Calculated properties

w-BN, [11̄00]–[0001] shear strain: +3% by GW (G0W0 from PBE) => computed minimum direct band gap 10.21 eV [experiment: BN (hexagonal (h-BN), P63/mmc): smallest direct gap = 6.4 eV (film, 300 K, photocurrent spectroscopy)]
YSc₂InN₄ (Cmmm, #65) by LDA (remark: doubtful: it includes the strain energy of another functional's geometry) => ΔH_f -1.6 eV/atom
OsC₂ (Immm, #71), using the OsB₂ cell parameters by LDA => computed bandgap 0.0 eV
half-Heusler ScNiSb (F-43m), +1% biaxial strain in the (111) plane by LDA => computed bandgap 0.2 eV [experiment: unstrained ScNiSb (F-43m): band gap = 0.38 eV (Arrhenius fit of resistivity)]
B2 SrCd by PBEsol => resistivity ρ at 300 K 20 micro-ohm cm
RuCu₂Al (F4̄3m, #216) by PBE => mean Fermi velocity ⟨v_F⟩ 4.874 10⁵ m/s
auricupride (AuCu₃) by PBE => cell volume per atom 14 Å³/atom [experiment: volume = 13.08 Å³/atom (diffraction)]
zircon-type LuPO4 (I41/amd) by PET-OMAD-S (machine-learned potential) => compression modulus 116 GPa [experiment: bulk modulus = 169.3 GPa (Hill average of elastic constants measured by Brillouin scattering)]
marcasite-type RuP₂ (Pnnm, #58) by LDA (remark: without LO-TO splitting) => highest-frequency Γ mode without LO–TO splitting 517 cm⁻¹
HfZr₂CN₂ (P3m1, #156) by PBEsol => unit-cell parameter a 3.238 Å, cell parameter along the c axis 7.912 Å, crystallographic density D_x 9.266 g/cm³, mean distance to the closest neighbouring atom 2.274 Å
VMoN₂ (Imm2, #44) by PBEsol => compression modulus 372 GPa
BaAu₂ (P6/mmm, #191), biaxially strained by -0.5% in the (101̄0) plane by r2SCAN => D(E) averaged from about 0.2 eV below to about 0.2 eV above E_F 0.317 states/eV per atom, mean Fermi velocity ⟨v_F⟩ 6.273 10⁵ m/s, free-carrier plasma energy averaged over all directions 4.161 eV, ρ × λ (directional average) 24.53 10⁻¹⁶ Ω m², E_strained − E_unstrained 0.260 meV atom⁻¹, direction-averaged in-plane stress σ_ip (positive for tension) -0.289 GPa
BaAlSi (P6̄m2, #187) by r2SCAN => resistivity ρ at 300 K 76 micro-ohm cm
Cs4I3Cl (Im-3m) by PBEsol => electron effective mass m* 0.30 m_e
L12 Ag₃Au, using the Ag₃In cell parameters by PBEsol => mean Fermi velocity ⟨v_F⟩ 10.22 10⁵ m/s, free-carrier plasma energy averaged over all directions 8.275 eV, ρ × λ (directional average) 9.681 10⁻¹⁶ Ω m²
YAu₂Sn (Fm3̄m, #225) by LDA => ΔH_f -0.8 eV/atom
TaHf₂C₃ (P3̄m1, #164) by PBEsol => frequency of the lowest Γ-point optical mode (negative values denote imaginary frequencies) 106.0 cm⁻¹, phonon resistivity ρ_ph perpendicular to c at T = 300 K 18.30 micro-ohm cm, phonon contribution to the c-axis resistivity at 300 K 16.70 micro-ohm cm, dimensionless electron–phonon coupling λ_el-ph 0.447, electronic mean free path at T = 300 K 7.795 nm
Cd2SSe (P3m1) by RPBE => computed bandgap 0.8 eV
InAl₃N₂As₂ (P4̄m2, #115) by PBEsol => frequency of the lowest Γ-point optical mode (negative values denote imaginary frequencies) 46.26 cm⁻¹
CrB-type NiB, biaxially strained by +2% in the (001) plane by r2SCAN => frequency of the lowest Γ-point optical mode (negative values denote imaginary frequencies) 196.1 cm⁻¹
zinc-blende AlP (F-43m), +2% biaxial strain in the (001) plane, other dimensions held by PET-MAD-S 1.6 (machine-learned potential) => E_strained − E_unstrained 8.853 meV atom⁻¹, direction-averaged in-plane stress σ_ip (positive for tension) 3.331 GPa
TaWN (P3m1, #156) by PBEsol => compression modulus 316 GPa
B1 CaSe by PBEsol => cell volume per atom 25 Å³/atom
Ru₂Al₃ (I4/mmm, #139) by PBEsol => compression modulus 191 GPa